First-principles data

[HSE] MnRhO4 (P2_1/c): calculated energy gap = 0.67 eV
[r²SCAN] WNi2Ir (I-4m2): calculated energy gap = 0.00 eV
[HSE] SrCa3U2N6 (C2/m): calculated energy gap = 2.22 eV
[r²SCAN] Na4Pu3ZrS8 (R-3m): calculated energy gap = 0.00 eV
[HSE] Sr2CuInO3S (P4/nmm): calculated energy gap = 2.01 eV; vs observed: band gap 2.29 eV (powder, diffuse reflectance)
[HSE] Li4PtSiO6 (C2): calculated energy gap = 4.35 eV
[r²SCAN] NiRuIn2 (P4/mmm): calculated energy gap = 0.00 eV
[HSE] Sn3PS4F3 (R3): calculated energy gap = 3.17 eV
[r²SCAN] Ca2Mg3H10 (C2/m): calculated energy gap = 3.04 eV
[HSE] Rb3KO2 (C2/m): calculated energy gap = 2.86 eV
[HSE] SrLaAgTe2S (Cmcm): calculated energy gap = 1.54 eV
[HSE] Cs2SnI3Cl (Immm): calculated energy gap = 1.37 eV
[HSE] palladium(II) selenide (PdSe) (P4_2/mmc): calculated energy gap = 0.10 eV; vs observed: PdSe (P42/m): band gap 0.2 eV (thermal gap)
[HSE] YP5O14 (P1): calculated energy gap = 7.45 eV
[HSE] BaPdF4 (I4/mcm): calculated energy gap = 3.78 eV
[r2SCAN+rVV10] PtGeSeS2 (C2/m): calculated energy gap = 1.14 eV
[r2SCAN+U] FeTi(PO4)2 (P1): calculated energy gap = 0.51 eV
[r²SCAN] Sc4BSeS2 (I-4m2): calculated energy gap = 0.00 eV
[HSE] RbLiUSe3 (P21/m): calculated energy gap = 2.29 eV
[HSE] Ca4P6N12S (I-43m): calculated energy gap = 5.51 eV
[GW (G0W0 from r2SCAN)] Ca2PO3N (Pnma): calculated energy gap = 6.57 eV
[r²SCAN] LiMg2ReN4 (Pmn21): calculated energy gap = 3.19 eV
[HSE] Li5Fe3Sn2O10 (P-1): calculated energy gap = 1.65 eV
[HSE] KPu2Br8 (P-1): calculated energy gap = 0.20 eV
[HSE] strontium ferrate(IV) (SrFeO3) (C222_1): calculated energy gap = 1.01 eV; vs observed: SrFeO3 (Pm-3m): band gap 0.0 eV (film, ellipsometry)
[r²SCAN] Ti3Ta2Al2 (R-3m): calculated energy gap = 0.00 eV
[HSE] La2Hf2O5Se2 (I4/mmm): calculated energy gap = 2.77 eV
[r²SCAN] RhPd3Sb2 (C2/m): calculated energy gap = 0.00 eV
[HSE] FePd5Au2 (I4/mmm): calculated energy gap = 0.00 eV
[HSE] Zn2AuGaTe4 (I-42m): calculated energy gap = 1.33 eV
[HSE] Na2(IO3)(OH) (Pmn2_1): calculated energy gap = 5.02 eV
[r2SCAN+rVV10] Rb3LaY2S6 (C2/m): calculated energy gap = 2.75 eV